Computed values

1. AlIn3 in I4/mmm: r2SCAN incompressibility 47 GPa
2. orthorhombic MgSiN2 in Pna21, C substituting for N (site 1 of 2), 1 in 16: PBE calculated largest eigenvalue gap in the neighborhood of the Fermi level 3.085 eV, calculated energy gap between occupied and unoccupied states 0.444 eV [measured: undoped MgSiN2 (wurtzite-type superstructure, orthorhombic, Pna21): band gap 5.6 eV (powder, X-ray absorption and emission spectroscopy)]
3. W3Al5 in Pmmm: r2SCAN cell length a 3.511 Å, unit-cell parameter b 4.211 Å, length of lattice vector c 8.131 Å
4. Pt2Pd4GeSi2(110) surface in Amm2, no. 38, 6.9 Å slab: SevenNet-l3i5 (machine-learned potential) surface energy γ 1.15 J m⁻²
5. In2AlAs2Sb in P3m1: PET-OMAD-S (machine-learned potential) ΔE_f -0.16 eV per atom
6. Ge2Sc2SeTe4(010) surface in Cm, no. 8, 11.5 Å slab: PBEsol ionization potential (IP) 4.89 eV
7. fluorite-type scandium dihydride: PBEsol average volume per atom 8.8 Å3/atom [measured: volume 9.12 Å³/atom (diffraction)]
8. K4PtNi(11-20) surface in R-3m, no. 166, 10.7 Å slab: PBEsol near-Fermi-level density of states (DOS, window half-width ≈ 0.2 eV) 0.843 states/eV per atom
9. gallium selenide (GaSe) in Cm, no. 8: PBE+D3(BJ) average volume per atom 24.4 Å3/atom [measured: GaSe (P63/mmc): volume 24.24 Å³/atom (diffraction)]
10. lithium bismuthate (LiBiO3) in R-3c, no. 167, (11-20) surface plane, 10.8 Å slab: SevenNet-0 (machine-learned potential) surface energy γ 0.91 J m⁻²
11. CoCuAl2 in P4/mmm, no. 123: LDA near-Fermi-level density of states (DOS, window half-width ≈ 0.2 eV) 0.528 states/eV per atom, average v_F 4.265 10⁵ m/s, largest local magnetic moment (spin contribution) 0.000 μ_B
12. calcite-type zinc carbonate, Na substituting for Zn (NaZn), 1 out of 8: PBE cell length a 4.730 Å, length of lattice vector c 15.56 Å, average bond length at the dopant site (6 nearest neighbors) 2.335 Å, ΔV/V (per-atom volumes) 2.584 %
13. platinum disulfide (PtS2) in P-3m1, no. 164, two-dimensional (2D) nanosheet, 1 monolayer: PBE+D3(BJ) average electron effective mass 0.39 m_0
14. TlBiSeTe in R3m, (11-20) surface, 8.7 Å film: PBEsol electron affinity χ 3.78 eV
15. palladium (Pd) in Fm-3m, no. 225: LDA average volume per atom 14.1 Å3/atom [measured: volume 14.71 Å³/atom (diffraction)]
16. cesium nickel chloride (CsNiCl3) in P63/mmc, no. 194, (11-20) surface plane, 10.6 Å slab: PBEsol largest local magnetic moment (spin contribution) 1.440 μ_B